Computed values

[r2SCAN] ZrGaGe₂ (space group I4/mmm): density of states within about 0.2 eV of the Fermi level = 0.547 states/eV per atom, mean Fermi velocity = 5.052 10⁵ m/s
[r2SCAN] MoCo (space group Pmma): volume = 12.6 Å³/atom
[r²SCAN+D3(BJ)] PtCl₂Br₂ (space group P2/m) (remark: doubtful): lowest optical phonon at the zone centre (negative if imaginary) = 53.30 cm⁻¹
[r2SCAN] Cd₄SnS₅ (space group I4/mmm), pressure: 1 GPa: volume = 20.8 Å³/atom
[r2SCAN] HfGa₂ (space group Cmcm): volume = 17.7 Å³/atom; vs expt.: HfGa2 (I41/amd): volume 17.36 Å³/atom (diffraction)
[SG4] TaPt2 (space group Cmcm), +4.5% shear strain between [001] and [100]: density of states within about 0.2 eV of the Fermi level = 0.445 states/eV per atom, energy relative to the unstrained cell = 11.35 meV/atom, shear stress = 5.115 GPa
[PBEsol] cubic BAs (space group F-43m): energy of formation = -0.02 eV/atom
[PBEsol] BiSbGeO5 (space group Cm): lowest optical phonon at the zone centre (negative if imaginary) = 47.28 cm⁻¹, mean electronic relative permittivity = 5.324, long-wavelength refractive index (mean over directions) = 2.308
[r²SCAN+D3(BJ)] alpha-diarsenic tritelluride (space group C2/m), [001] axis strained by -4.5%, remaining dimensions unchanged (remark: without LO-TO splitting): top optical phonon = 204 cm-1; vs expt.: unstrained As2Te3 (alpha, monoclinic, C2/m): highest zone-centre phonon 200 cm⁻¹ (powder, 300 K, Raman spectroscopy)
[HSE06] In4Ga3P3As4 (space group R3m), +3% uniaxial strain along [0001], other dimensions held: calculated band gap = 0.43 eV
[MACE-MPA-0 (machine-learned potential)] Ir₂NiAgAl₄ (space group Cmmm) (remark: without LO-TO splitting): top optical phonon = 354 cm-1
[SevenNet-l3i5 (machine-learned potential)] PdInO₂ (space group P6₃/mmc): bulk modulus = 127 GPa
[PET-OMat-S (machine-learned potential)] TiCo₃Zn₂ (space group P4/mmm): lowest optical phonon at the zone centre (negative if imaginary) = 130.2 cm⁻¹
[PET-OMAD-S (machine-learned potential)] Li₂CaGeSe₂S₂ (space group Fmm2): bulk modulus = 36 GPa
[HSE06] CoNiAl₄ (space group P4/mmm): density of states within about 0.4 eV of the Fermi level = 0.423 states/eV per atom, highest zone-centre vibration of the computed cell = 332.6 cm⁻¹
[GW (G₀W₀@r²SCAN)] WZ indium monophosphide, (101̄0) in-plane biaxial strain of -4.5%, no out-of-plane cell relaxation: calculated band gap = 1.82 eV; vs expt.: InP (P63mc): band gap 1.42 eV (nanostructure, 300 K, photoluminescence)
[r2SCAN] titanium (space group P6/mmm), -2.4% uniaxial strain parallel to [11̄00]: mean transverse strain = 0.598 %
[r2SCAN] MgFeNi₂C (space group P4/mmm), -1% uniaxial strain parallel to [100] (remark: doubtful): lowest optical phonon at the zone centre (negative if imaginary) = 141.2 cm⁻¹
[HSE06] LaAu₂AgGa₂ (space group P3̄m1): density of states within about 0.2 eV of the Fermi level = 0.457 states/eV per atom
[r2SCAN] ReO3 (space group P6322): density of states within about 0.4 eV of the Fermi level = 0.259 states/eV per atom, energy relative to the Pm-3m structure = 72.03 meV/atom
[PBEsol] ZrSn₃S₅Se₃ (space group R3m) (remark: without LO-TO splitting): top optical phonon = 321 cm-1
[r2SCAN] Ba2SH2 (space group P-3m1): lowest optical phonon at the zone centre (negative if imaginary) = 71.34 cm⁻¹, mean electronic relative permittivity = 3.871, long-wavelength refractive index (mean over directions) = 1.968, birefringence (extraordinary less ordinary index) = 0.006
[rVV10] Zn₃Sb₆SeS₂ (space group Cm) (remark: doubtful: it relaxed to a cell whose proportions differ from the given one's by over 8%): energy of formation = -0.28 eV/atom
[HSEsol] La₃Au₃SbP₂H₃ (space group R3): calculated band gap = 0.45 eV